First-principles data

LDA gives Mg2ScAs2 in P-3m1 a D(E) averaged from about 0.2 eV below to about 0.2 eV above EF of 0.458 states/eV per atom.
In the lab, C5FeO5 (C2/c) shows a volume of 16.01 Å³/atom (diffraction). rVV10 gives C5FeO5 in C2/c an atomic volume of 15.2 Å³/atom.
LDA predicts that SrCu4Sn in F-43m (remark: doubtful: it includes the strain energy of another functional's geometry) has a ΔEf of -0.13 eV per atom.
GGA-PBEsol predicts that ordered Zn0.5Hg0.5Se0.5Te0.5 in P3m1 has a ΔEf of -0.32 eV per atom.
GGA-PBEsol gives Au5Ni4 in C2/m (spins ferromagnetic) a D(E) averaged from about 0.4 eV below to about 0.4 eV above EF of 1.400 states/eV per atom and a maximum local spin moment of 0.291 μB.
rVV10 predicts that C12H11Cl3CoN6 in P-1 (at 1 GPa) has a softest optical mode frequency at q = 0 (negative if unstable) of 16.80 cm-1.
r²SCAN gives Co2PtPd in Pmmm (remark: without LO-TO splitting) a highest phonon wavenumber at q = 0 (without LO–TO splitting) of 229 cm-1.
PET-OMAD-S (machine-learned potential) predicts that Cd2Pb3S3Se2 in Imm2 has a ΔEf of -0.39 eV per atom.